Simulation summary

Formula; Space group; System; Theory; Remark; Result; measured
monoclinic magnesium tungstate; -; -; DFT-PBE; -; calculated smallest direct gap 3.353 eV; optical gap = 4.17 eV (at an unstated temperature, by ultraviolet–visible spectroscopy, on a sample made by solid-state reaction)
cubic CsPbCl3; Pm-3m; -; vdW-DF2; -; bulk modulus 26 GPa; bulk modulus = 20.5 GPa (cubic perovskite, 323 K, adiabatic, from single-crystal constants, pulse ultrasonic elastic constants)
monoclinic ScInGa2O6; Cm; +2% biaxial strain in the (001) plane; MACE-MPA-0 (machine-learned potential); -; volume 13 Å³ per atom; -
Zn2NiO3; P-3m1; -3% biaxial strain in the (0001) plane, other dimensions held; r²SCAN+rVV10; -; magnetic moment 0.0 μB per atom; -
tetragonal ordered W0.875Mo0.125; P-4m2; +3% uniaxial strain along [110]; PET-OMat-S (machine-learned potential); -; "energy relative to the unstrained cell 12.69 meV/atom; uniaxial stress, positive in tension 8.149 GPa"; -
tetragonal ordered Zr0.25Ti0.75O2; P-4m2; -3.6% biaxial strain in the (110) plane, other dimensions held; DFT-PBE; doubtful; hole mass (harmonic mean over directions) 1.988 m_e; -
cristobalite-like boron phosphate; -; -; DFT-PBEsol; -; bulk modulus 57 GPa; bulk modulus = 56 GPa (powder, high-pressure X-ray diffraction)
α-AlF3; R-3c; -; PET-OMat-S+D3(BJ) (machine-learned potential); -; elastic constant C44 78.61 GPa; -